First-principles data

| Compound | Symmetry | System | Theory | Remark | Result | measured |
|---|---|---|---|---|---|---|
| zinc-blende CdTe | - | - | r2SCAN+rVV10 | - | density 5.75 g/cc; decomposition energy ΔE_d (compound minus competing phases) -287 meV/atom; cohesive energy of the solid 2.43 eV/atom | density = 5.86 g/cm³ (300 K), cohesive energy = 99 kcal/mol |
| Li4Ta3NbO12 | R3 | Ge on Nb's site | r2SCAN, against HSE06's band edges | - | donor transition level below the conduction band minimum 4.05 eV; acceptor CTL w.r.t. VBM 1.13 eV; energy separation between the deepest defect level and the nearest band edge 1.13 eV | - |
| GaInO2 | R-3m, No. 166 | beryllium at an interstitial site | r2SCAN | may include the filling of a band | E_b of one added Be atom 0.13 eV | - |
| HfN4Y3 | Cmmm, No. 65 | neutral vacant nitrogen site | r2SCAN with the RPA's correction | - | N vacancy formation energy with RPA correction 4.22 eV | - |
| FHMgO | Pnma, No. 62 | - | r2SCAN+rVV10 | - | average volume per atom 8.9 Å³ per atom | volume = 9.10 Å³/atom (diffraction) |
| HoO6RhSr3 | R-3c, No. 167 | - | r2SCAN | - | average volume per atom 14.1 Å³ per atom | - |
| Cu3Ga3Se2Te4 | C2, No. 5 | palladium dopant on a copper site | the study of a defect (r2SCAN+rVV10, against HSE06's band edges) | - | formation energy of the defect with the Fermi level at mid-gap, under growth conditions that favour it 1.07 eV | - |
| As4Sc5Te | P63/mmc, No. 194 | - | r2SCAN+rVV10 | - | average volume per atom 21.2 Å³ per atom | - |
| S3TaTl | Pnma, No. 62 | - | HSE06 | - | calculated E_g^dir 0.94 eV; calculated E_g^SOC 0.93 eV | band gap = 0.78 eV (chain structure of edge-sharing double octahedra, powder, optical measurement), optical gap = 0.78 eV (at an unstated temperature) |
| Mn5Ti4V3 | Amm2, No. 38 | - | r2SCAN | - | density 6.04 g/cc; decomposition energy ΔE_d (compound minus competing phases) 24 meV/atom; cohesive energy of the solid 4.21 eV/atom; N(E_F) 0.48 per eV per atom | - |
| Fe7Si4O16 | P-1 | - | r2SCAN+U | - | K_0 126 GPa | - |
| Al3Y5 | P63/mcm, No. 193 | - | r2SCAN | - | formation enthalpy -0.33 eV/atom | - |
| AlLu3O6 (11-23) | R-3, No. 148 | - | r2SCAN | - | surface energy per unit area 1.49 J/m2 | - |
| DyS2 | P4/nmm, No. 129 | - | r2SCAN | - | K_0 100 GPa | - |
| Zn7Mo6O24 | P-1 | neutral Zn vacancy, Zn-rich | r2SCANh | - | E_form -0.45 eV | - |
| Al24Ti7W | P4/mmm, No. 123 | - | r2SCAN | - | average volume per atom 15.5 Å³ per atom | - |